* MgCdTe2 (R3m, No. 160): PET-OMAD-S (machine-learned potential) volume per atom 33.8 Å3/atom
* La2B4O8BrCl (P1, No. 1): AM05 ΔH_f -2.72 eV atom⁻¹
* GaAl4P4As (Cm, No. 8), neutral point defect V_Al (site 4 of 4), supercell of 30 atoms: hybrid DFT (HSE06) calculated max. energy gap near E_F 1.133 eV, calculated E_LUMO − E_HOMO 0.151 eV, net magnetic moment of the simulation cell (spin only) 3 μ_B, largest local magnetic moment (spin contribution) 0.304 μ_B
* Cd5S3Se2 (R3m), (11-20) surface, 4.2 Å film: SCAN ionization potential (IP) 6.09 eV
* HfZrCN(11-20) surface (R3m, No. 160), film thickness 9.7 Å: DFT-PBE D(E) averaged from about 0.2 eV below to about 0.2 eV above E_F 0.373 states/eV per atom
* Zr2Ag (I4/mmm, No. 139): DFT-PBEsol volume per atom 20.5 Å3/atom [experimental value: volume 21.08 Å³/atom (diffraction)]
* KInTe2 (I4/mcm), (101) surface, 11.1 Å film: DFT-PBE (remark: doubtful: it includes the strain energy of another functional's geometry) surface energy 0.32 J/m2
* InGaSe2, Hg substituting for In in a sheet, 1 in 8: PBEsol+D3 (remark: doubtful) electron work function 5.31 eV
* monoclinic zirconia (P21/c, No. 14), point defect Nb_Zr, 12.5% Nb-doped: DFT-PBE net magnetic moment of the simulation cell (spin only) 1 μ_B, largest local magnetic moment (spin contribution) 0.395 μ_B
* TaNbC2 (P-6m2, No. 187), point defect O_C (next to 6 Ta), 1 out of 16: DFT-PBEsol D(E) averaged from about 0.4 eV below to about 0.4 eV above E_F 0.246 states/eV per atom
* MgZn5O6 (P3m1, No. 156), point defect P_O (site 2 of 6), 1 out of 18: DFT (LDA) (remark: doubtful: it includes the strain energy of another functional's geometry) substitutional energy 5.61 eV
* IrCuAl2, (110) thin film, ~8 Å thick, outermost Al replaced by Co: DFT-PBE net magnetization 0.50 Bohr magnetons per atom
* KLiTe (P4/nmm, No. 129), neutral point defect Te_i, referenced to the elemental phases, 24 atoms per supercell, biaxial ε_∥ = +1.5% in (001): DFT-PBEsol ΔE_f 1.48 eV
* W2S3Se (P-3m1, No. 164), neutral point defect V_W (next to 3 S and 3 Se), 36-atom supercell, referenced to the pure elements: PET-OMat-S (machine-learned potential) (remark: doubtful: it includes the strain energy of another functional's geometry) ΔE_f 4.70 eV
* Sn2SSe (Pmc21), sheet, 2 layers: HSE06@PBE calculated E_g^dir 1.667 eV
* SnHgSeTe (Pm, No. 6), point defect Ga_Hg (next to 1 Se and 5 Te), in-plane biaxial strain of -1.6%, (100)-oriented ({100} in the tetragonal setting), 1 of 8 sites doped: DFT (LDA) D(E) averaged from about 0.4 eV below to about 0.4 eV above E_F 0.341 states/eV per atom
* PtPdAl2 (P4/mmm, No. 123): DFT-PBEsol density 10.39 g/cc, average nearest-neighbour interatomic distance 2.641 Å, average distance between Al and its 12 nearest neighbours 2.777 Å
* MgEu (Pm-3m, No. 221): DFT-PBE volume per atom 32.0 Å3/atom
* MoSSe (P-3m1), neutral Se-on-Mo antisite, 24-atom cell: PBE0 calculated E_LUMO − E_HOMO 1.185 eV
* Ge7Si (Pmn21, No. 31): hybrid DFT (HSE06) calculated max. energy gap near E_F 0.562 eV, calculated E_LUMO − E_HOMO 0.562 eV
* BaLiTeF (P4/nmm), (100) surface, 8.9 Å film: DFT-PBE EA 1.88 eV
* ScIn2AlN4 (Cmmm, No. 65): PET-OMat-S (machine-learned potential) maximum phonon frequency at Γ (simulation cell) 608.1 1/cm
* Ga4AsP3 (P-43m, No. 215): GFN1-xTB (tight binding) bulk modulus B 66 GPa
* Zn2SeTe(11-20) surface (P3m1, No. 156), film thickness 6.1 Å: DFT (LDA) ionization potential (IP) 5.81 eV